First-principles data

Q: What does MACE-MPA-0 (machine-learned potential) give for the TiCoNiAl (110) surface (space group P4mm) (8.4-Å-thick slab)?
A: The surface energy is 1.76 J/m2.

Q: What does DFT (PBEsol) give for Sr2Bi (space group I4/mmm)?
A: The E_form is -0.80 eV atom⁻¹.

Task: estimate the PET-OMAD-S (machine-learned potential) result for TiMo3CN3 (space group P3m1).
Answer: elastic tensor component C44 172.4 GPa and Poisson's ratio (Voigt–Reuss–Hill average) 0.255

Task: estimate the DFT (r2SCAN) result for the (112̄0) surface plane of nickeline (nickel arsenide) (space group P6₃/mmc) (5.4-Å-thick slab).
Answer: theoretical VBM–CBM gap 0.00 eV
In experiments on bulk NiAs (niccolite, P63/mmc), the band gap is 0 eV (metallic, no gap).

Q: What does PET-OMAD-S (machine-learned potential) give for ordered ZnS₀.₇₅Se₀.₂₅ (space group Cm)?
A: The V/N is 20.0 Å³ per atom.

Task: estimate the optB88-vdW result for the (100) surface plane of tin antimonide (SnSb) (space group I4̄m2) (6.1-Å-thick slab).
Answer: density of states within about 0.2 eV of the Fermi energy 0.528 states/eV per atom

Task: estimate the DFT (PBE) result for ordered Sr₀.₅Ca₀.₅TiO₃ (space group I4̄2m) (remark: doubtful: it includes the strain energy of another functional's geometry).
Answer: E_form -3.13 eV atom⁻¹

Task: estimate the DFT (PBE) result for SrCaPt₃O₈ (space group R3m).
Answer: theoretical VBM–CBM gap 0.79 eV

Q: What does DFT (PBE) give for the (10-10) surface of Lu (space group P63/mmc) (9.1 Å film)?
A: The E_vac − E_F is 3.45 eV.
In experiments on Lu (hcp, P63/mmc), the work function is 3.3 eV.

Q: What does DFT (r2SCAN) give for La₂TaSbO₈ (space group Cm)?
A: The electron effective mass is 1.45 m0.

Task: estimate the PBEsol0 result for ordered Zr₀.₅Ti₀.₅O₂ (space group Pnc2).
Answer: theoretical widest DOS gap near the Fermi level E_F 5.480 eV and theoretical energy separation between the highest filled and lowest empty states 5.480 eV
In the lab, Zr0.5Ti0.5O2 (alloy, Pbcn) shows a band gap of 3.65 eV (diffuse reflectance at room temperature).

Task: estimate the DFT (PBEsol) result for PtNiCuAl3 (space group I4/mmm).
Answer: a-axis length 4.143 Å and cell parameter along the c axis 18.18 Å